DFT results

seligmannite PbCuAsS3, at the r2SCAN geometry / r2SCAN with independent particles and HSE06's gap, where absorption reaches 1 per μm / calculated optical band gap: 2.21 eV [experimental value: band gap 1.33 eV (295 K)]
Cs2CdGe3Se8 (P212121) / r2SCAN+rVV10 / a-axis lattice constant: 7.716 angstrom / unit-cell edge length b: 12.597 angstrom / lattice parameter c: 17.847 angstrom [experimental value: a = 7.705, b = 12.682, c = 17.821 Å (293 K, diffraction, on the paper's own axes)]
L12 trinickel silicide / PBEsol / net magnetization: 0.0 μB/atom
rock-salt SrS (Fm-3m), on the r2SCAN+rVV10 structure / B3LYP / calculated Eg (direct): 4.43 eV [experimental value: smallest direct gap 4.83 eV (NaCl structure, 2 K, at X)]
K2PdSe10 (Pbam) / r2SCAN+D3 / atomic volume: 29 Å^3/atom
zinc indium telluride (I-4) / r²SCAN / atomic volume: 34 Å^3/atom
Th2Se5 (Pbcn) / r²SCAN / a-axis lattice constant: 8.029 angstrom / unit-cell edge length b: 10.722 angstrom / lattice parameter c: 8.041 angstrom [experimental value: a = 7.922, b = 10.716, c = 7.938 Å (diffraction, on the paper's own axes)]
hexagonal hafnium diboride / rev-vdW-DF2 / bulk modulus K: 258 GPa [experimental value: bulk modulus 210 GPa (298 K, derived from measured Young's and shear moduli; common value for TiB2, ZrB2 and HfB2)]
europium diselenide (I4/mcm), cell and ions relaxed in r2SCAN+rVV10 / TASK / calculated energy gap: 0.0 eV
BaSn2S5 (Pccn) / HSE06, corrected for spin-orbit coupling / calculated Eg (direct): 2.68 eV
rhombohedral bismuth telluride / r2SCAN0 / calculated energy gap: 1.8 eV [experimental value: band gap 0.13 eV (298 K)]
δ-MoN (P63mc) / HSEsol / formation enthalpy: -0.6 eV/atom [experimental value: MoN (phase not stated): formation enthalpy -0.363 eV/atom]